Simulation summary

crystal, space group, case, measured, theory, remark, result
NbAgCo2Ni2, #44, -, -, BEEF-vdW, -, calculated band gap 0.0 eV
ordered Mg0.5Zn0.5O, #166, uniaxially strained by +0.8% along [0001], -, r²SCAN, -, "energy relative to the unstrained cell 0.561 meV/atom; uniaxial stress, positive in tension 2.431 GPa"
WAlSe4, #65, -, -, SCAN, -, formation energy -0.3 eV/atom
TaCo3, #69, -, -, LDA (VWN), -, density of states within about 0.4 eV of the Fermi level 1.293 states/eV per atom; spin polarisation near the Fermi level -30.09 %; largest spin moment on one atom 0.846 μB
Hf2W3Pt, R-3m, -, -, GGA-PBEsol, -, density of states within about 0.2 eV of the Fermi level 0.834 states/eV per atom; shear modulus (Hill average) 92.28 GPa; Young's modulus (Hill average) 244.9 GPa; elastic constant C11 373.7 GPa; elastic constant C12 190.4 GPa; elastic constant C13 145.3 GPa
montroydite (HgO), -, +1.12% shear deformation between [100] and [001], -, PET-OMAD-S+D3(BJ) (machine-learned potential), -, energy relative to the unstrained cell 0.077 meV/atom; shear stress 0.129 GPa
BeAg2TiSe4, #82, at p = 1 GPa, -, CAM-B3LYP, -, calculated band gap 4.8 eV
GeSe2, #122, -, GeSe2 (amorphous): optical gap 2.25 eV, r2SCAN+D3(BJ)-ATM, -, calculated band gap 2.0 eV
wurtzite BeTe, #186, "(11-20) plane strained biaxially by +1.5%, remaining dimensions unchanged", -, PET-OMat-S (machine-learned potential), -, "energy relative to the unstrained cell 4.268 meV/atom; mean in-plane stress, positive in tension 1.943 GPa"
B20 RuGe, P213, -, "band gap 0.15 eV (B20 cubic, ceramic, electrical resistivity)", MS2, -, calculated band gap 0.2 eV
HfAl2, P6/mmm, -, -, GGA-PBEsol, -, volume 17 Å³/atom
Ba3Lu4O9, #146, -, "band gap 5.64 eV (powder, diffuse reflectance)", HSE, -, calculated band gap 5.0 eV
Y3Pt2NiGa3, #189, -, -, GGA-PBEsol, -, elastic constant C44 63.42 GPa; Poisson's ratio (Hill average) 0.334; longitudinal speed of sound in a polycrystal 4.323 km/s; transverse speed of sound in a polycrystal 2.161 km/s; elastic Debye temperature 272.9 K
Al3PAs2, #186, -, -, PET-OMAD-S+D3(BJ) (machine-learned potential), -, bulk modulus 78 GPa
Ni3Sn, #139, -, Ni3Sn (Fm-3m): volume 13.37 Å³/atom (diffraction), r²SCAN, -, volume 13 Å³/atom
GaIn4P2As3, #44, -, -, r²SCAN, -, lattice constant a 4.189 Å; lattice constant b 4.199 Å; lattice constant c 29.77 Å; density 5.174 g/cm³; mean distance to the nearest neighbour 2.549 Å; shortest distance from Ga to its first shell of neighbours 2.442 Å
Ru4NiPdAl4, #38, uniaxially strained by -1% along [001], -, DFT-LDA, -, density of states within about 0.2 eV of the Fermi level 1.085 states/eV per atom
10H-SiC, P3m1, +0.5% uniaxial strain along [0001], unstrained SiC (P3m1): volume 10.34 Å³/atom (diffraction), GGA-PBEsol, -, volume 10 Å³/atom
HfTaZn, #46, -, -, r²SCAN, -, density 13.24 g/cm³; mean distance to the nearest neighbour 2.662 Å; lattice constant a 4.945 Å; lattice constant b 6.546 Å; lattice constant c 6.582 Å; mean distance from the Zn site to its 10 nearest neighbours 2.720 Å
MgZr2Rh, #99, at p = 6 GPa, -, HSE, -, volume 19 Å³/atom
InAsS3Se, #1, -, -, r²SCAN, -, electron effective mass 0.84 m_e
Mg2Cu, P63/mmc, -, Mg2Cu (Fddd): volume 18.22 Å³/atom (diffraction), r²SCAN, -, volume 17 Å³/atom
KLi2F3, #71, -, -, r²SCAN, -, lowest optical phonon at the zone centre (negative if imaginary) 134.8 cm⁻¹; mean electronic relative permittivity 1.985; long-wavelength refractive index (mean over directions) 1.409
ordered Sc0.5Ga0.5N, #129, -, -, vdW-DF, doubtful: it includes the strain energy of another functional's geometry, formation energy -1.1 eV/atom
YLaCu, #63, -, -, r²SCAN, -, volume 28 Å³/atom
Ni2AuCd, P4/mmm, -, -, GGA-PBEsol, -, volume 14 Å³/atom
ordered Ba2Mg0.5Cd0.5, #123, -, -, GGA-PBEsol, -, bulk modulus 14 GPa
Ti2Co3Al, #166, -, -, MS-B86bl, -, density of states within about 0.2 eV of the Fermi level 0.839 states/eV per atom
ordered InP0.75Sb0.25, #38, -0.75% (100) biaxial strain, -, SOGGA, without LO-TO splitting, highest zone-center phonon 313 cm-1
ZrInSeS, #160, -, -, SevenNet-0 (machine-learned potential), -, volume 25 Å³/atom
LaRu2Al2, I4/mmm, -, -, r²SCAN, -, formation energy -0.5 eV/atom
Ge2Se, #63, at p = 2 GPa, -, r2SCAN+rVV10, -, density of states within about 0.2 eV of the Fermi level 0.039 states/eV per atom